Calculated properties

Calculations on BiNi4O8 (R-3m) with r²SCAN+DMFT at 600 K, paramagnetic yield an equal-time local moment from DMFT of 1.82 μB, a long-time local moment from DMFT of 1.75 μB and a DMFT-calculated electronic gap of the paramagnet of 0.0 eV.
Calculations on SrRuO3 (Pnma) with r²SCAN+DMFT at 600 K, paramagnetic yield an equal-time local moment from DMFT of 1.81 μB, a long-time local moment from DMFT of 1.13 μB and a DMFT-calculated electronic gap of the paramagnet of 0.0 eV. As measured, it has a band gap of 0 eV (a metal, no gap).